{"compound": "orthorhombic GaIr₆Li₃Mo₂", "space_group": "#71", "method": "rev-vdW-DF2", "volume [Å³ per atom]": 13.5}
{"compound": "orthorhombic AuBiO₂", "space_group": "#62", "method": "r²SCAN", "theoretical least direct gap [eV]": 1.65}
{"compound": "La15Al15HfSnO48", "space_group": "R3", "method": "r²SCAN", "formation energy [eV per atom]": -3.54}
{"compound": "orthorhombic BaSnSr(100) surface", "space_group": "#62", "method": "r²SCAN", "ionization potential [eV]": 1.96}
{"compound": "orthorhombic ordered Ga₀.₅Al₀.₅N", "space_group": "#31", "method": "r²SCAN", "electronic permittivity by r2SCAN": 4.79, "measured": "Ga0.5Al0.5N (alloy, P63mc): electronic permittivity = 4.4 (film, in the basal plane, infrared ellipsometry)"}
{"compound": "hexagonal GeNb₂", "space_group": "#189", "method": "r²SCAN", "density [g/cm³]": 8.36, "energy above competing phases [meV/atom]": 112, "cohesive energy [eV/atom]": 5.98, "states at Fermi level [per eV per atom]": 0.98}
{"compound": "monoclinic BeC₂Li₃", "space_group": "#8", "method": "vdW-DF-cx", "density [g/cm³]": 1.36, "energy above competing phases [meV/atom]": 80, "states at Fermi level [per eV per atom]": 0.11}
{"compound": "hexagonal Hf₂N₃Sc", "space_group": "#194", "method": "r²SCAN", "density [g/cm³]": 10.53, "energy above competing phases [meV/atom]": 118, "cohesive energy [eV/atom]": 7.11, "states at Fermi level [per eV per atom]": 0.23}
{"compound": "orthorhombic WO2", "space_group": "Pnma", "method": "r2SCAN+U", "bulk modulus [GPa]": 239}
{"compound": "orthorhombic BaNiO₂", "space_group": "#63", "method": "r2SCAN+U", "shear modulus [GPa]": 31, "Young's modulus [GPa]": 83}
{"compound": "tetragonal AgLi₂TaTe₄", "space_group": "#111", "method": "HSE", "theoretical least direct gap [eV]": 2.07}
{"compound": "orthorhombic AlMg₂NaSe₄", "space_group": "#31", "method": "r²SCAN", "density [g/cm³]": 3.25, "energy above competing phases [meV/atom]": 9, "cohesive energy [eV/atom]": 3.62}